Calculated properties

Task: estimate the PBEsol result for PuNi$_2$Si$_2$ [I4/mmm, no. 139].
Answer: volume 14.5 Å³/atom

Q: What does CHGNet 0.3.0 (machine-learned potential) give for lead manganese tungstate [P2_1/c] (remark: not the ground state)?
A: The volume is 13.8 Å³/atom.

Q: What does PET-OMat-S+D3(BJ) (machine-learned potential) give for PbCd2ZnSe4 [P1] (Cm order with 54% unlike pairs)?
A: The volume is 27.3 Å³/atom.

Task: estimate the r2SCAN+D3(BJ)-ATM result for La$_3$NbO$_7$ [Pnma, no. 62].
Answer: volume 15.0 Å³/atom
Experimentally, it has a volume of 14.94 Å³/atom (diffraction).

Task: estimate the r2SCAN result for ZnIn$_4$P$_4$Se [R3m, no. 160].
Answer: volume 25.2 Å³/atom

Q: What does PBEsol+D4 give for CO$_2$ [R$\bar{3}$m, no. 166] (at 0.5 GPa)?
A: The volume is 14.1 Å³/atom.
As measured, CO2 (Pa-3) at ambient pressure has a volume of 14.82 Å³/atom (150 K, diffraction).

Q: What does PBEsol give for AlNbRu$_2$Co$_2$ [Imm2, no. 44]?
A: The volume is 13.4 Å³/atom.

Task: estimate the PBEsol result for Ba$_4$Hf$_3$SnO$_{12}$ [P4/mmm, no. 123].
Answer: volume 14.2 Å³/atom

Task: estimate the PBEsol+D3(BJ) result for La$_2$AsN [P4/mmm, no. 123].
Answer: volume 23.1 Å³/atom

Task: estimate the PBEsol result for trilayer nickelate La$_4$Ni$_3$O$_8$ (at 8 GPa).
Answer: volume 12.6 Å³/atom
Experiment gives La4Ni3O8 (I4/mmm) at ambient pressure a volume of 13.72 Å³/atom (diffraction).

Q: What does HSE06 give for BaPbAl$_4$S$_8$ [P422, no. 89] (+1.5% (100) biaxial strain)?
A: The volume is 24.9 Å³/atom.

Q: What does HSE06 give for Cu$_3$AgZn [C2/c, no. 15]?
A: The volume is 13.6 Å³/atom.

Q: What does r2SCAN give for Sc$_2$TiGe [Cmcm, no. 63]?
A: The volume is 19.4 Å³/atom.

Task: estimate the PET-OMAD-S (machine-learned potential) result for Cu2Sc2Se2TeS [P1].
Answer: volume 20.2 Å³/atom

Task: estimate the r2SCAN result for Mn2Co4AlGe [P4/mmm].
Answer: volume 11.4 Å³/atom

Q: What does PET-OMat-S (machine-learned potential) give for B5P2Bi2Sb [R3m]?
A: The volume is 16.6 Å³/atom.